{"compound": "ScTa2Ga4", "space_group": "I4/mmm", "system": "+1.5% biaxial strain in the (001) plane", "method": "mBEEF", "density of states within about 0.2 eV of the Fermi level [states/eV per atom]": 0.385}
{"compound": "Ba2SrIn3Sn3H3", "space_group": "R3", "method": "MS1", "energy of formation [eV/atom]": -0.51}
{"compound": "Ru4FeAl3", "space_group": "P4/mmm", "method": "rev-vdW-DF2", "density of states within about 0.4 eV of the Fermi level [states/eV per atom]": 0.662, "largest spin moment on one atom [μB]": 2.274}
{"compound": "Ca3Cu7MgZn", "space_group": "R-3m", "system": "R-3m order with 100% unlike pairs", "method": "vdW-DF3-opt1", "density of states within about 0.4 eV of the Fermi level [states/eV per atom]": 0.481}
{"compound": "SnCd4Se4Te", "space_group": "R3m", "method": "r2SCAN+rVV10", "energy of formation [eV/atom]": -0.56}
{"compound": "Hf2Mn", "space_group": "I4/mmm", "method": "r2SCAN", "elastic constant C13 [GPa]": 77.46, "elastic constant C33 [GPa]": 213.6, "elastic constant C44 [GPa]": 39.95, "Poisson's ratio (Hill average)": 0.326, "longitudinal speed of sound in a polycrystal [km/s]": 3.963, "transverse speed of sound in a polycrystal [km/s]": 2.014}
{"compound": "L12 Mn3Ge", "method": "r2SCAN", "density of states within about 0.2 eV of the Fermi level [states/eV per atom]": 0.616, "mean Fermi velocity [10⁵ m/s]": 2.924, "spin polarisation near the Fermi level [%]": -42.13, "shear modulus (Hill average) [GPa]": 79.24, "Young's modulus (Hill average) [GPa]": 194.2, "elastic constant C11 [GPa]": 188.3}
{"compound": "WCoFe6", "space_group": "Fmmm", "method": "HISS", "density of states within about 0.2 eV of the Fermi level [states/eV per atom]": 0.428, "spin polarisation near the Fermi level [%]": -4.25, "largest spin moment on one atom [μB]": 3.033}
{"compound": "TaVS2Se2", "space_group": "R3m", "method": "r2SCAN+D3(BJ)", "density of states within about 0.2 eV of the Fermi level [states/eV per atom]": 0.445, "spin polarisation near the Fermi level [%]": 13.20, "largest spin moment on one atom [μB]": 1.099}
{"compound": "FeSnAl", "space_group": "I4mm", "method": "r2SCAN", "bulk modulus [GPa]": 125}
{"compound": "C14H8N2Se3", "space_group": "Pca21", "system": "at 2 GPa", "method": "HSE06+D3", "calculated smallest direct gap [eV]": 1.916, "hole mass (harmonic mean over directions) [m_e]": 3.571}
{"compound": "MgAg3", "space_group": "Pmmn", "method": "PBEsol", "remark": "doubtful: two programs disagree under PBEsol", "refractive index at 193 nm": 0.867}
{"compound": "NpSO5", "system": "isolated sheet, +1.2% biaxial strain in its plane", "method": "HSE06", "calculated band gap [eV]": 3.04}
{"compound": "In3GaAl3P7", "space_group": "R3m", "system": "+1% biaxial strain in the (0001) plane", "method": "r2SCAN", "hole mass (harmonic mean over directions) [m_e]": 0.315, "energy relative to the unstrained cell [meV/atom]": 2.346, "mean in-plane stress, positive in tension [GPa]": 1.671}
{"compound": "Mo2Co", "space_group": "I4/mcm", "system": "-1.5% uniaxial strain along [110]", "method": "r2SCAN", "mean transverse strain [%]": 0.517}
{"compound": "KNaTa2O6", "space_group": "Amm2", "system": "+1.5% biaxial strain in the (100) plane", "method": "HSE06@PBE", "calculated smallest direct gap [eV]": 4.415}
{"compound": "Fe6CoAl", "space_group": "P4/mmm", "method": "SevenNet-l3i5 (machine-learned potential)", "energy of formation [eV/atom]": -0.17}
{"compound": "InB4P4Sb", "space_group": "Imm2", "method": "PBEsol", "volume [Å³/atom]": 15.0}
{"compound": "BaSiCl6", "space_group": "Fm-3m", "method": "LDA", "volume [Å³/atom]": 33.8}
{"compound": "Ti2P", "space_group": "Pnma", "method": "PET-OMat-S (machine-learned potential)", "lowest optical phonon at the zone centre (negative if imaginary) [cm⁻¹]": 154.9}
{"compound": "VPd3", "space_group": "P63/mmc", "method": "SevenNet-0 (machine-learned potential)", "shear modulus (Hill average) [GPa]": 39.69, "Young's modulus (Hill average) [GPa]": 110.5, "elastic constant C11 [GPa]": 240.8, "elastic constant C12 [GPa]": 144.1, "elastic constant C13 [GPa]": 126.2, "elastic constant C33 [GPa]": 251.4, "observed": "VPd3 (I4/mmm): shear modulus = 75.5 GPa (ultrasonic sound velocities at 10 MHz)"}
{"compound": "Li6Si", "space_group": "R-3m", "method": "r2SCAN+rVV10", "energy of formation [eV/atom]": -0.15}
{"compound": "SbS2", "space_group": "C2/m", "method": "mBEEF", "calculated band gap [eV]": 1.37}
{"compound": "Sc3Ru2Ga", "space_group": "P4/mmm", "method": "HSE06", "remark": "without LO-TO splitting", "top optical phonon [cm-1]": 324}
{"compound": "CrPt2", "space_group": "Cm", "method": "LDA", "remark": "doubtful: the run may have ended in a false, metastable or unconverged electronic or spin state", "net moment [μB/atom]": 0.00}
{"compound": "MnCoF6", "space_group": "R-3", "method": "r2SCAN", "remark": "not the ground state", "shear modulus (Hill average) [GPa]": 35.20, "Young's modulus (Hill average) [GPa]": 78.36, "elastic constant C11 [GPa]": 68.90, "elastic constant C12 [GPa]": -11.13, "elastic constant C13 [GPa]": 32.05, "elastic constant C33 [GPa]": 105.0}
{"compound": "wurtzite CdSe", "space_group": "P63mc", "method": "HSE06", "calculated band gap [eV]": 1.53, "observed": "band gap = 1.75 eV (n-type)"}
{"compound": "Al3InP4S12Se4", "space_group": "P1", "method": "Hartree-Fock", "median energy of the optical transitions [eV]": 14.04}
{"compound": "Mg12Zn2In3Ga", "space_group": "P-6", "method": "HSE06", "density of states within about 0.4 eV of the Fermi level [states/eV per atom]": 0.344}
{"compound": "Ti3CoPd2Ge3", "space_group": "Amm2", "system": "+1% biaxial strain in the (001) plane", "method": "r2SCAN", "volume [Å³/atom]": 15.0}
{"compound": "Li8Cu", "space_group": "I4/mmm", "system": "+1% biaxial strain in the (100) plane", "method": "PET-OMat-S (machine-learned potential)", "energy relative to the unstrained cell [meV/atom]": 0.348, "mean in-plane stress, positive in tension [GPa]": 0.327}
{"compound": "MoN", "space_group": "P63/mmc", "method": "MS2", "volume [Å³/atom]": 10.0, "observed": "MoN (P63mc): volume = 10.01 Å³/atom (diffraction)"}